Computed values

When a 2D sheet of PbI₂ [P3m1] (2L) is calculated with r2SCAN+rVV10, the average nearest-neighbor distance is 3.237 Å, the height difference Δz between the highest and lowest atoms is 10.86 Å and the average layer-to-layer distance is 7.086 Å.
We ran rVV10 on a 2D sheet of ordered Zr₀.₅Ti₀.₅I₂ [Cm] (1-layer) and found that its valence band maximum below the vacuum level is 4.3 eV.
We ran LDA on K₂NaGa₃Te₆ [C2/m] and found that its mean density of states in a window of roughly ±0.4 eV centred on EF is 0.392 states/eV per atom.
We ran HSE06 on a neutral Pd vacancy (next to 8 Pd and 4 Ti) in ScTiPd₆ [P4/mmm] (32-atom simulation cell) (remark: doubtful) and found that its mean density of states in a window of roughly ±0.4 eV centred on EF is 0.247 states/eV per atom.
When the TlHgCl₃ (010) surface [Pnma] (t_film = 4.3 Å) is calculated with r²SCAN (remark: doubtful: it includes the strain energy of another functional's geometry), the surface energy γ is 0.1 J m-2.
When the (100) surface of NbW2 [Cmmm] (6.4 Å film) is calculated with HSE06, the work function φ is 4.0 eV.
When YCo4Al [P-6m2] is calculated with r2SCAN+rVV10, the mean density of states in a window of roughly ±0.4 eV centred on EF is 0.759 states/eV per atom, the spin polarization near EF is -49.26 % and the highest spin magnetic moment among all atomic sites is 1.798 Bohr magnetons. In experiments on YCo4Al (alloy, P6/mmm), the ordered moment is 1.5 μB (for Co, 2 K, powder neutron diffraction).
When substitutional Mg on the Ti site in TiRh₇ [Fm-3m] (1/4 substitution) is calculated with HSE06, the mean density of states in a window of roughly ±0.4 eV centred on EF is 0.718 states/eV per atom.
When substitutional Hf on the Ti site in TiIrSi [Pnma] (25% Hf-doped) is calculated with TASK, the mean density of states in a window of roughly ±0.4 eV centred on EF is 0.541 states/eV per atom.
We ran PBEsol+U on substitutional N on the O site (5-fold site) in La₂FeAlO₆ [C2/m] (16.7% N-doped) and found that its net μ_spin per cell is 4 Bohr magnetons and its highest spin magnetic moment among all atomic sites is 3.541 Bohr magnetons.
We ran rev-vdW-DF2 on a neutral B interstitial in Ti3Ir [Fm-3m] (32-atom cell) and found that its mean density of states in a window of roughly ±0.4 eV centred on EF is 1.351 states/eV per atom.
When BeZn3Se3S [R3m] is calculated with GGA-PBEsol, the conduction-band effective mass is 0.16 m_e.
When Co5NiB2 [Pmn21] is calculated with HSEsol, the mean density of states in a window of roughly ±0.4 eV centred on EF is 0.236 states/eV per atom, the spin polarization near EF is -18.24 % and the highest spin magnetic moment among all atomic sites is 1.876 Bohr magnetons.
When Mn₃CuIn₄ [I4/mmm] is calculated with SevenNet-0 (machine-learned potential) (remark: not the ground state), the volume is 18 Å³ per atom.
We ran SOGGA on the Cr₂O₃ (010) surface [Immm] (t_film = 3.9 Å) (remark: not the ground state) and found that its valence band maximum below the vacuum level is 3.9 eV.
When YScInN₃ [P4/nmm] is calculated with HSE06, the computed Eg^dir is 1.653 eV and the hole conductivity effective mass (directional harmonic mean) is 0.396 m_e.
We ran HSE06 on the LaY₄P₅ (100) surface [Immm] (t_film = 8.0 Å) and found that its computed Eg^dir is 0.444 eV.
We ran GGA-PBEsol on substitutional Cr on the Fe site (site 1 of 4) in Fe₇Co [P4/mmm] (1/28 substitution) (remark: doubtful) and found that its cell length a is 3.959 Å, its lattice parameter c is 5.598 Å, its mean distance between the dopant and its 8 nearest neighbours is 2.422 Å and its ΔV_atom/V_atom is 0.251 %.
When substitutional vanadium on the Ga site in wurtzite GaP (1/18 substitution) is calculated with DD-r2SCANH, the computed largest gap near EF is 1.880 eV, the computed gap between the highest occupied and lowest unoccupied levels is 1.880 eV, the net μ_spin per cell is 2 Bohr magnetons and the highest spin magnetic moment among all atomic sites is 1.834 Bohr magnetons. Experiment gives GaP (wurtzite, P63mc) a band gap of 2.13 eV (nanostructure, 4 K).
When Fe₁₃In₃ [Amm2] is calculated with GGA-PBEsol, the mean density of states in a window of roughly ±0.4 eV centred on EF is 0.791 states/eV per atom, the spin polarization near EF is -24.88 % and the highest spin magnetic moment among all atomic sites is 2.530 Bohr magnetons.
When the (101) surface of RuPt5 [P4/mmm] (8.0 Å film) is calculated with HSE12, the work function φ is 5.4 eV.
We ran LDA on Ta₃WSeTe₇ [Cm] (remark: doubtful: the cell's symmetry or starting geometry may have kept it from a lower structure) and found that its mean density of states in a window of roughly ±0.4 eV centred on EF is 0.597 states/eV per atom.
We ran MACE-MPA-0 (machine-learned potential) on Hf₃Ti₂NbCoSb₂ [Amm2] and found that its transverse wave speed cT in a polycrystalline solid is 2.386 km s⁻¹ and its ΘD (elastic) is 297.4 K.
We ran GGA-PBEsol on ScInAlN₃ [C2/c] (remark: doubtful) and found that its hole conductivity effective mass (directional harmonic mean) is 0.592 m_e.
When the HfMoSb₄ (010) surface [Cm] (t_film = 7.2 Å) is calculated with HSE06 (remark: doubtful: it includes the strain energy of another functional's geometry), the surface energy γ is 1.3 J m-2.
When HgCdSTe [R3m] is calculated with HSE06, the computed gap between the highest occupied and lowest unoccupied levels is 0.046 eV.
When substitutional As on the Zn site in zinc-blende ZnO (1/16 substitution) is calculated with r²SCAN, the computed largest gap near EF is 1.319 eV and the computed gap between the highest occupied and lowest unoccupied levels is 0.000 eV. Measurements on undoped ZnO (zinc blende, F-43m) find a band gap of 3.27 eV.
When Na₂AlBS₄ [C2] is calculated with GGA-PBEsol, the median photon energy hν for optical transitions is 6.405 eV.
We ran r2SCAN+D4 on substitutional Ag on the Cu site (site 2 of 2) in BaCu₃O₄ [Cmmm] (1/12 substitution) and found that its net μ_spin per cell is 4 Bohr magnetons and its highest spin magnetic moment among all atomic sites is 0.575 Bohr magnetons.
When Sn substituting for Hg in zinc-blende HgSe [F-43m] (1 in 16) is calculated with AM05, the ΔE_sub is 0.2 eV.
When the antifluorite Mg₂C (111) surface (t_film = 18.8 Å) is calculated with HSE06, the surface energy γ is 1.0 J m-2.
When the La₃Zn₂Al (110) surface [P4/mmm] (t_film = 13.0 Å) is calculated with r²SCAN, the mean density of states in a window of roughly ±0.2 eV centred on EF is 0.792 states/eV per atom.